Computed values

We ran GW (G0W0 from PBE) on cubic perovskite lead metastannate and found that its calculated min. direct gap is 3.278 eV. In experiments on PbSnO3 (Fd-3m), the band gap is 2.8 eV (powder, UV-vis diffuse reflectance).
We ran PBE+D3(BJ) on ordered W0.75Mo0.25Se1.5Te0.5 (Pmm2) (uniaxial strain ∥ [001]: +2%, transverse dimensions constant) (remark: doubtful: the k-points may have missed a band edge, or a crossing of bands) and found that its conduction-band effective mass is 0.65 m₀.